## AgCu4Sn (F-43m)
HSE06 results
remark: doubtful: it includes the strain energy of another functional's geometry
formation enthalpy: 0.01 eV per atom

## orthorhombic NbCr2InB4 (Pmmm)
r²SCAN+rVV10 results
near-Fermi-level density of states (DOS, window half-width ≈ 0.2 eV): 0.464 states/eV per atom

## cubic NiZnSi6N6 (Fm-3m)
HSE06 results
CBM effective mass: 0.68 m_e

## monoclinic Na4K2I5Cl (C2/m), shear strain of +1.2% between the [010] and [001] directions
HSE06 results
remark: doubtful: the differences between the cells may be largely numerical noise or rounding
calculated bandgap energy: 4.50 eV

## triclinic C10H6S2 (P-1)
rVV10 results
V/N: 11.1 Å3/atom
experiment: volume = 11.80 Å³/atom (298 K, diffraction)

## La2Pd2Ag (Cmmm)
PBEsol results
V/N: 23.5 Å3/atom

## A15 V3Au
BEEF-vdW results
B0: 185 GPa

## monoclinic SnZnO2 (P21/m), at a pressure of 5 GPa
r²SCAN+D3(BJ) results
lattice parameter a: 4.657 Å
b lattice parameter: 3.294 Å
c: 7.197 Å
density ρ: 6.569 g/cm3
mean nearest-neighbour distance: 2.020 Å
shortest Sn–neighbor distance in the first coordination shell: 2.087 Å

## hexagonal Ni3Pt (P63/mmc), at the lattice parameters of Ni3Fe
PBEsol results
remark: doubtful
magnetocrystalline anisotropy per atom (positive favours an easy axis over an easy plane): 0.022 meV/atom
MAE density (easy axis if positive): 0.335 MJ/m³

## tetragonal Fe5Pt4Mn (P4/mmm)
HSE06 results
V/N: 14.2 Å3/atom

## monoclinic MgZnHfO4 (Cm)
PBEsol results
formation enthalpy: -2.65 eV per atom

## trigonal In4Al2P5As (P3m1), -0.8% biaxial strain parallel to (0001)
PBEsol results
directionally averaged hole effective mass (harmonic mean): 0.213 m_e
E_strain: 1.399 meV/atom
mean in-plane stress (negative in compression): -1.166 GPa

## hexagonal VPd3 (P63/mmc)
rVV10 results
B0: 179 GPa
experiment: VPd3 (I4/mmm): bulk modulus = 180.3 GPa (ultrasonic sound velocities at 10 MHz)

## orthorhombic hafnium monosilicide (Cmmm)
PET-OMat-S (machine-learned potential) results
V/N: 17.8 Å3/atom
experiment: HfSi (Pnma): volume = 16.97 Å³/atom (diffraction)

## Cd3Zn4SSe6 (Cm), +1.5% uniaxial strain along [010]
Stillinger-Weber (force field) results
V/N: 24.5 Å3/atom

## tetragonal Pd6PTe2 (I4mm)
r²SCAN+rVV10+SOC results
near-Fermi-level density of states (DOS, window half-width ≈ 0.2 eV): 0.568 states/eV per atom

## tetragonal ZrAu4 (I4/m), -1% biaxial strain parallel to (001)
MS-B86bl results
near-Fermi-level density of states (DOS, window half-width ≈ 0.2 eV): 0.371 states/eV per atom

## tetragonal Cu2CdS4 (I41/a)
r²SCAN results
density ρ: 4.793 g/cm3
mean nearest-neighbour distance: 2.290 Å
lattice parameter a: 6.717 Å
c: 11.30 Å
mean distance d_avg of the 2 nearest atoms from the S site: 2.227 Å

## monoclinic Ca4CoNi3Ga8 (Cm)
r²SCAN results
near-Fermi-level density of states (DOS, window half-width ≈ 0.4 eV): 0.495 states/eV per atom

## tetragonal La2PdPtGa4Al8 (I4/mmm)
AM05 results
remark: doubtful: it includes the strain energy of another functional's geometry
formation enthalpy: -0.65 eV per atom

## monoclinic Ti2ZrMoSe8 (P2/m)
mBEEF results
near-Fermi-level density of states (DOS, window half-width ≈ 0.4 eV): 0.296 states/eV per atom
DOS spin polarization near EF: 51.19 %
highest spin moment of any atom: 1.917 μB

## orthorhombic Y4PbPTe2 (Imma)
r²SCAN results
formation enthalpy: -1.42 eV per atom

## trigonal Co6NiTa2Sn2 (P3m1)
MACE-MPA-0 (machine-learned potential) results
remark: without LO-TO splitting
ω_max(Γ): 286 1/cm

## K2Li4SbAs (Pmm2), +2.25% biaxial strain in the (001) plane
PBEsol results
E_onset (α = 10 μm⁻¹): 2.082 eV
optical reflectance for 589 nm light: 32.71 %
refractive index at a wavelength of 589 nm: 3.596
imaginary refractive index (589 nm): 0.504
refractive index at a wavelength of 193 nm: 0.740
imaginary refractive index (193 nm): 1.416